Calculated properties

Q: What does DFT-LDA give for a (111)-oriented surface of L12 Ni3Pt (4.2 Å film) (remark: doubtful: it includes the strain energy of another functional's geometry)?
A: The surface energy is 2.6 J/m².

Task: estimate the PBE0 result for a (100)-oriented surface of monoclinic YCeAg2Se4 (C2/m) (18.5 Å film).
Answer: ionization energy 5.9 eV

Q: What does DFT (PBE) give for neutral interstitial F in rhombohedral BiRbF6 (R-3) (under +2% of biaxial strain in the (0001) plane, 24-atom cell)?
A: The net spin moment of the cell is 1 μB and the largest spin moment on one atom is 0.476 μB.

Task: estimate the DFT (PBE) result for tetragonal Al2CuCo (P4/mmm).
Answer: density of states within about 0.4 eV of the Fermi level 0.383 states/eV per atom, spin polarisation near the Fermi level -0.05 % and largest spin moment on one atom 0.521 μB

Task: estimate the DFT (PBEsol) result for a (100)-oriented surface of tetragonal VTiO4 (P-42_1m) (6.8 Å film).
Answer: work function 5.4 eV

Q: What does MACE-MPA-0 (machine-learned potential) give for rhombohedral GaInSc2O6 (R3)?
A: The volume is 12 Å³ per atom.

Task: estimate the DFT (PBE) result for ilmenite-type TiZnO3.
Answer: volume 11 Å³ per atom

Q: What does DFT (PBEsol) give for the neutral Xe interstitial in skutterudite Ru4LaP12 (34-atom cell, from the pure elements)?
A: The formation energy is 10.6 eV.

Q: What does r2SCAN+rVV10 give for a nanosheet of monoclinic GeSb2SeTe3 (Cm) (2 layers) (remark: doubtful)?
A: The electron affinity is 4.5 eV.

Q: What does r2SCAN meta-GGA give for W substituting for V in ZrVF6 (I4/mmm) (1 in 4) (remark: doubtful: it includes the strain energy of another functional's geometry)?
A: The substitution energy is 6.6 eV.

Q: What does DFT (PBEsol) give for a (010)-oriented surface of orthorhombic TiZrSi2 (Pmn2_1) (13.5 Å film)?
A: The work function is 2.6 eV.

Q: What does MS2 give for Au on the Ir site in A15 IrCr3 (25% Au) (remark: doubtful)?
A: The density of states within about 0.4 eV of the Fermi level is 1.237 states/eV per atom.

Task: estimate the DFT-LDA result for a (100)-oriented surface of tetragonal FeNi3 (I4/mmm) (7.1 Å film).
Answer: density of states within about 0.2 eV of the Fermi level 1.139 states/eV per atom, spin polarisation near the Fermi level -62.40 % and largest spin moment on one atom 3.002 μB

Task: estimate the PET-OMat-S (machine-learned potential) result for orthorhombic GaInAs2 (Pmc2_1).
Answer: formation energy -0.3 eV per atom

Q: What does DFT (PBE) give for orthorhombic TiSnO4 (Pmn2_1)?
A: The computed band gap is 1.7 eV.

Q: What does DFT (PBEsol) give for a neutral vacant Ga site (site 1 of 2) in trigonal Ga2YN3 (P3m1) (24-atom cell)?
A: The computed widest gap near the Fermi level is 0.442 eV and the computed gap between filled and empty levels is 0.182 eV.

Q: What does DFT (PBEsol) give for a (11-20)-oriented surface of rhombohedral AlGaNAs (R3m) (3.6 Å film)?
A: The electron affinity is 3.5 eV.

Task: estimate the r2SCAN+rVV10 result for N at a substitutional site in orthorhombic C (Fmmm) (1 in 64) (remark: doubtful: the cells may differ in a second way, such as a distortion that only some of them made, so their differences needn't come from the stated change).
Answer: substitution energy 0.6 eV

Task: estimate the r2SCAN meta-GGA result for Fe on the Co site in rhombohedral PtCoSi4 (R-3m) (1 in 4).
Answer: substitution energy 0.7 eV

Task: estimate the PBE0@PBE result for a neutral P-on-Ga antisite (site 2 of 5) in trigonal AlGa5P6 (P3m1) (36-atom cell) (remark: doubtful).
Answer: computed widest gap near the Fermi level 1.136 eV

Task: estimate the LAK result for the (001) surface of galena (PbS) (Fm-3m) (5.9 Å film).
Answer: computed smallest direct gap 2.289 eV
Experimentally, bulk PbS (rocksalt, Fm-3m) has a smallest direct gap of 0.41 eV (300 K).

Q: What does DFT (PBEsol) give for a (001)-oriented surface of tetragonal PbI2 (P4_2/mnm) (4.7 Å film)?
A: The electron affinity is 3.6 eV.

Q: What does HSE06 hybrid DFT give for a (11-20)-oriented surface of rhombohedral MgS2 (R-3m) (3.9 Å film)?
A: The computed band gap is 2.9 eV.

Task: estimate the DFT (PBEsol) result for a neutral vacant Sr site in tetragonal SnTiSr2O6 (I4/m) (30-atom cell).
Answer: mean outward shift of the defect site's first shell of neighbours 0.062 Å and largest shift of a host atom 0.324 Å

Task: estimate the PET-OMat-S (machine-learned potential) result for monoclinic Au5Mn2 (C2/m).
Answer: volume 17 Å³ per atom
As measured, Au5Mn2 (C2/m) has a volume of 16.67 Å³/atom (diffraction).

Task: estimate the DFT (PBE) result for C substituting for N (site 1 of 3) in YAl4N5 (R-3m) (5% C) (remark: doubtful: the moment doesn't fit the electron count, so bands are partly filled on this k-mesh).
Answer: net spin moment of the cell 0.887 μB and largest spin moment on one atom 0.370 μB

Task: estimate the DFT (PBEsol) result for a (010)-oriented surface of C54 TiGe2 (8.5 Å film).
Answer: mean distance to the nearest neighbour 2.580 Å, distance between the film's outermost nuclei 7.447 Å and shortest distance between two atoms 2.550 Å

Q: What does MACE-MPA-0 (machine-learned potential) give for rock-salt ZrC (Fm-3m)?
A: The volume is 13 Å³ per atom.
Measurements on it find a volume of 12.98 Å³/atom (298 K, diffraction).

Q: What does PET-OMat-S (machine-learned potential) give for the (10-10) surface of ZrSiC2 (P63mc) (8.5 Å film)?
A: The surface energy is 0.9 J/m².

Task: estimate the DFT (PBEsol) result for monoclinic SiGe2N4 (P2_1/m).
Answer: hole mass (harmonic mean over directions) 1.341 m_e and highest zone-centre vibration of the computed cell 967.5 cm⁻¹

Q: What does r2SCAN meta-GGA give for a (110)-oriented surface of cubic Zn2PdAu (Fm-3m) (6.6 Å film)?
A: The surface energy is 1.1 J/m².

Task: estimate the r2SCAN meta-GGA result for a (110)-oriented surface of orthorhombic MoTiGe2Si2 (F222) (4.2 Å film).
Answer: work function 4.7 eV